Simulation summary

With PBEsol+U, we obtain for CuNiGe₃O₈ (space group Cm, No. 8) (biaxial ε_∥ = -2.25%, (100) plane) a net magnetic moment μ of 0.2 μB/atom.

Calculations on MgLaCu₂ (space group Fm3̄m, No. 225) (biaxial ε_∥ = +2.4%, (111) plane) with optB88-vdW yield a density of states N(E) averaged over approximately E_F ± 0.2 eV of 0.737 states/eV per atom, a mean magnitude of the group velocity on the Fermi surface of 4.112 10⁵ m/s and an average in-plane stress (tensile positive) of 1.723 GPa.

With DFT-r2SCAN, we obtain for Y₂AlSi₂ (space group Immm, No. 71) (biaxial ε_∥ = -0.5%, (001) plane) a V/N of 20 Å³/atom. Experiment gives unstrained Y2AlSi2 (Immm) a volume of 20.17 Å³/atom (diffraction).

With r2SCAN+D3(BJ), we obtain for La₂SeF₂Cl₂ (space group R3̄m, No. 166) (ε_[11̄00] = -1.2%, uniaxial) a ΔE vs. the undeformed cell of 1.058 meV atom⁻¹ and a uniaxial stress (+ tensile, − compressive) of -1.256 GPa.

Calculations on In3Al2As2P3 (space group Imm2) with DFT-r2SCAN yield a V/N of 25 Å³/atom.

With r2SCAN+D3(BJ), we obtain for MoN₂ (space group P6₄22, No. 181) (remark: doubtful) a static dielectric constant ε_0 of 52.

With DFT-r2SCAN, we obtain for ZrFeRhGa (space group F-43m) (+0.75% biaxial strain in the (001) plane) a mass per unit volume of 9.039 g/cm3, a mean nearest-neighbor separation of 2.672 angstrom, a smallest first-neighbour distance of zirconium of 2.672 angstrom, a longest Zr–neighbour distance in the first coordination sphere of 2.672 angstrom and a lattice strain Δd/d_0 of the (001) planes of -0.594 %.

With WC, we obtain for MgMoIr₂ (space group P4/mmm, No. 123) a density of states N(E) averaged over approximately E_F ± 0.2 eV of 0.580 states/eV per atom and a mean magnitude of the group velocity on the Fermi surface of 5.837 10⁵ m/s.

Calculations on NbTiS₄ (space group P1̄, No. 2) with HSE06+D3(BJ) yield a density of states N(E) averaged over approximately E_F ± 0.4 eV of 0.320 states/eV per atom and a highest Γ-point phonon frequency of the simulation cell of 435.3 cm-1.

Calculations on CsAgAsCl₆ (space group C2, No. 5) (uniaxial strain ∥ [001]: +1%, transverse dimensions constant) with DFT-HSE06 yield a calculated band gap of 0.0 eV.

With WC, we obtain for K₂PdF₃Cl (space group Amm2, No. 38) a V/N of 20 Å³/atom.

Calculations on AgAlO₂ (space group P6₃/mmc, No. 194) (ε_[11̄00] = +0.75%, uniaxial) with DD-RSH-CAM yield a calculated band gap of 3.5 eV. Experiment gives AgAlO2 (Pna21) an optical gap of 2.8 eV (give or take 0.1, at an unstated temperature, by diffuse reflectance, on a powder).

With DFT-r2SCAN, we obtain for Cr₃WSb₈ (space group P422, No. 89) (biaxial ε_∥ = -1.2%, (110) plane) a density of states N(E) averaged over approximately E_F ± 0.4 eV of 0.507 states/eV per atom, a spin polarization ratio near the Fermi energy of 23.89 %, a maximum local spin moment of 3.818 μ_B, a ΔE vs. the undeformed cell of 2.868 meV atom⁻¹ and an average in-plane stress (tensile positive) of -1.848 GPa.

Calculations on ordered GaP₀.₅Sb₀.₅ (space group R3m, No. 160) with optB86b-vdW yield a calculated band gap of 0.0 eV.

Calculations on Y2InAl (space group Amm2) with optB88-vdW (remark: doubtful) yield a mean magnitude of the group velocity on the Fermi surface of 2.621 10⁵ m/s.

With vdW-DF-cx, we obtain for NiSe2 (space group P-3m1) a V/N of 18 Å³/atom. Experiment gives NiSe2 (Pa-3) a volume of 17.67 Å³/atom (diffraction).